- potassium tetraperoxotantalate (I-42m, #121): r2SCAN+rVV10 formation energy -1.62 eV atom⁻¹
- AgRuTe4 (silver ruthenium telluride) (P2/m, #10): r2SCAN formation energy -0.12 eV atom⁻¹
- Ba16LaAg8Sc7O32 (I4/mmm, #139): r2SCAN formation energy -2.68 eV atom⁻¹
- Ti2SnO6 (P-31m): r2SCANh formation energy -2.82 eV atom⁻¹
- CuAu-ordered silver indium diselenide (P-4m2, #115): r2SCAN formation energy -0.52 eV atom⁻¹ [experiment: AgInSe2 (I-42d): formation enthalpy -241.8 kJ/mol]
- Co4Ga3Ge (cobalt gallium germanide) (Im-3m, #229): r2SCAN formation energy -0.12 eV atom⁻¹
- arsenic(III) oxide (P21, #4): r2SCAN+rVV10 formation energy -1.29 eV atom⁻¹ [experiment: As2O3 (phase not stated): formation enthalpy -154.1 kcal/mol (298 K)]
- Co7Ir3 intermetallic (Amm2, #38): r2SCAN formation energy 0.05 eV atom⁻¹
- Pt4Zn3Ga (I4/mmm): r2SCAN formation energy -0.64 eV atom⁻¹
- BaPd5As3 (Cmcm): r2SCAN formation energy -0.68 eV atom⁻¹
- ScZr4N4 (scandium zirconium nitride) (I4/m, #87): r2SCAN formation energy -1.78 eV atom⁻¹
- V8O15 (P-1): r2SCAN+U formation energy -2.48 eV atom⁻¹ [experiment: formation enthalpy -5490 kJ/mol (powder, 298.15 K, combustion calorimetry)]
- Mg2NiIr5B2 (P4/mbm): r2SCAN formation energy -0.43 eV atom⁻¹
- CaCuPb3 intermetallic (Cmmm, #65): r2SCAN formation energy -0.16 eV atom⁻¹
- Fe13O15 (iron oxide) (P-1, #2): r2SCAN+U formation energy -1.50 eV atom⁻¹
- Ba4ZrO6 (barium zirconium oxide) (I4/mmm, #139): r2SCAN formation energy -3.13 eV atom⁻¹
- NbMoBC (Cmcm, #63): r2SCAN formation energy -0.63 eV atom⁻¹
- TaSbO4 (Pbcn): r2SCAN+rVV10 formation energy -2.32 eV atom⁻¹
- Ag3PbSe4 (silver lead selenide) (I-42m, #121): r2SCAN+rVV10 formation energy -0.11 eV atom⁻¹
- CdI2-type hafnium diselenide: rev-vdW-DF2 formation energy -1.34 eV atom⁻¹
- Nb2W3 intermetallic (I4/mmm, #139): r2SCAN formation energy -0.05 eV atom⁻¹
- Cs3BS3 (P21/c): HSE06 formation energy -1.14 eV atom⁻¹
- UTcIr2 intermetallic (P4/mmm, #123): r2SCAN formation energy -0.58 eV atom⁻¹
- Ta2Fe3Ge (tantalum iron germanide) (P63/mmc, #194): r2SCAN+rVV10 formation energy -0.26 eV atom⁻¹